Calculated properties

Compound	Symmetry	Functional	Result	experiment
La<sub>4</sub>Pd<sub>12</sub>Ga	Im-3m, cubic	r²SCAN	stiffness coefficient c<sub>11</sub> 165 GPa; stiffness coefficient c<sub>12</sub> 99.5 GPa; stiffness coefficient c<sub>44</sub> 21.6 GPa	-
Cs<sub>2</sub>RbEuF<sub>6</sub>	P2<sub>1</sub>/c, monoclinic	r²SCAN	valence-band separation E<sub>v1</sub> − E<sub>v2</sub> within the VBM spin channel 0.00 eV; energy spacing ΔE between the α- and β-spin valence-band tops 1.98 eV	-
YFe2B2	I4/mmm	r²SCAN	magnetic polarization J 0.57 T; spin polarisation at the Fermi level -8 %	-
C6H5Cl2NaO4S	P21/c	r2SCAN+rVV10	atomic volume 12 A^3/atom	volume 12.75 Å³/atom (100 K, diffraction)